DFT results

Calculations on ReOsIr2 [Pmma] (no spin) with r2SCAN yield an average volume per atom of 14.2 Å³/atom.
Calculations on the 3C-SiC(111) Si face with a mixed CN/As (2:1) termination at a strain of −1% with PBEsol (remark: counted from the hydrogen-terminated face) yield a surface stress increment of -1.57 N/m.
Calculations on V₄CuGe₃ [I4/mcm] with LDA yield an average volume per atom of 12.9 Å³/atom.
With our DFT code (PBE), we obtain for the (110) InP substrate covered with 2 atomic planes of MgSe followed by Pd an energy barrier for electrons of 1.02 eV, a log10 of the midgap density of states of 13.33 per eV and cm² and an ideal work of adhesion of 0.879 J/m².
With PBEsol, we obtain for MgCoAs [Pnma] an average volume per atom of 14.3 Å³/atom.
With our DFT code (r2SCAN), we obtain for 4H-SiC grown at T = 1800 °C with anion share 1 and doped with Al to 10^17.7 cm^-3 (remark: an upper limit) a log10 of the number of compensating elementary charges per cm³ of 12.
With HSE06, we obtain for RhSeF [C2/m] a calculated Eg (direct) of 2.04 eV.
With our DFT code (r2SCAN, Freysoldt), we obtain for AlGaN of 81% aluminum composition grown at 1050 °C and Δμ(N) = −0.1 eV with 10^19.1 silicon atoms per cm³ (remark: the most electrons that any dose of the donor gives) a log₁₀ of the upper limit on doping in cm⁻³ of 16.59.
With r2SCAN+rVV10, we obtain for NaCuTe(0001) [P6₃/mmc] (remark: may be polar) a specific surface energy of 0.82 J/m².
Calculations on LaPd₂Al₃ [P6/mmm] with r2SCAN yield a crystal density of 6.44 g/cm³, a formation energy with respect to competing phases of -41 meV per atom, an energy of cohesion of 4.70 eV atom⁻¹ and a DOS at the Fermi level of 0.42 per eV per atom.
Calculations on a 10 nm film of Al₉Ga₁₂In₁₅N₃₆ doped with barium with drift-diffusion with HSE06 capture coefficients and radiative matrix elements yield a decimal logarithm of the internal quantum efficiency at 10 amperes per square centimetre of 0.239 %.
With r2SCAN, we obtain for TiNb₇B₈S₈ [R3m] a total magnetic moment per atom of 0.00 Bohr magnetons per atom.
Calculations on the junction formed from 20 nm of Si containing 7.5×10²⁰ P atoms/cm³ over 1×10¹⁸ B atoms/cm³ by a drive-in of 0.0054 s at 1250 °C with the interstitial density multiplied by 0.8 with our DFT code (PBEsol) yield a junction shift due to drive-in of 9.57 nm, a sheet rho of 201 Ω/sq, a doping profile steepness at the junction of 1.04 nm/decade and an active dopant concentration at the surface of 41.9 10¹⁹ cm⁻³.
With r2SCAN, we obtain for MgNi₂ [P6₃/mmc] a crystal density of 6.11 g/cm³, a formation energy with respect to competing phases of -63 meV per atom, an energy of cohesion of 3.84 eV atom⁻¹ and a DOS at the Fermi level of 1.05 per eV per atom.
Calculations on ThB₂C [R-3m] with r2SCAN+rVV10 yield a total magnetic moment per atom of 0.00 Bohr magnetons per atom.
Calculations on Rh₆BeSn₅B [P-62m] with r2SCAN yield a heat of formation of -0.52 eV atom⁻¹.
With r2SCAN+rVV10, we obtain for Ca₃La₈N₉H₂ [R3m] a crystal density of 5.75 g/cm³, a formation energy with respect to competing phases of 19 meV per atom, an energy of cohesion of 5.38 eV atom⁻¹ and a DOS at the Fermi level of 0.09 per eV per atom.
Calculations on TlBiMoO₆ [Cm] with r2SCAN+U yield a heat of formation of -1.47 eV atom⁻¹.
With r2SCAN, we obtain for Co3P4 [C2/m] a calculated electronic band gap of 0.00 eV.
With r2SCAN, we obtain for CaCuAl2 [Cmcm] a crystal density of 3.30 g/cm³, a formation energy with respect to competing phases of 67 meV per atom and a DOS at the Fermi level of 0.50 per eV per atom.
With optB88-vdW, we obtain for TlBiCl6 [C2/m] a crystal density of 4.43 g/cm³.
With r2SCAN+rVV10, we obtain for TbScCl₆ [R-3] an average volume per atom of 25.6 Å³/atom.
Calculations on NdIrGe₂(001) [Immm] with r2SCAN (remark: on (001), nearest to Ge and Nd) yield a r2SCAN dissociative adsorption energy of CH₄ (adjacent fragments) of 0.20 eV.
In the lab, Na4Ru(NO2)6·H2O (C2/c) shows a volume of 11.95 Å³/atom (293 K, diffraction). Calculations on Na₄Ru(NO₂)₆·H₂O [C2/c] with r2SCAN yield an average volume per atom of 11.8 Å³/atom.
Calculations on LiMoO₃Cl(001) [P2₁/m] with r2SCAN+rVV10 yield an ionisation energy I at the semilocal level of 8.29 eV and a semilocal EA of 6.88 eV.
With learned potential, on a structure that it relaxed and DFT didn't, we obtain for Ru₂Pd₃(0001) [R-3m] an E_ads(O) from an ML potential on its own relaxed geometry without DFT relaxation of 1.68 eV, an adsorption energy of OOH predicted by a machine-learned interatomic potential on its own optimized structure, with no DFT optimization of 3.93 eV and an adsorption energy difference (O minus OOH) from a machine-learning interatomic potential at its own optimized geometry without DFT reoptimization of -2.25 eV.
With PBE, we obtain for Pt₆Sb₂P [I4/mmm] a heat of formation of -0.29 eV atom⁻¹.
With HSE06+D3, we obtain for GaAlS₃ [R-3m] a heat of formation of -1.01 eV atom⁻¹.
Calculations on InP (dopant: Cd, doping level: 9×10¹⁴/cm³, strain: +0.53%) with VASP (r2SCAN) yield a binding energy Eb of 42.9 meV, an rms radial extent of 2.39 nm and a dopant freeze-out temperature of 78.0 K.
With r2SCAN, we obtain for Li₂Al₃TaO₈(10-14) [R-3m] a specific surface energy of 1.21 J/m².
Calculations on Al2O3: α-Al2O3 with 1 Hf added, and 1 Al and 2 O removed, in charge state +1, structure cdc73e with our DFT code (PBEsol) yield an E_rel (start = 0) of 0.49 eV.
With r2SCAN, we obtain for Zr₂Sn₂C [P-3m1] a heat of formation of -0.48 eV atom⁻¹.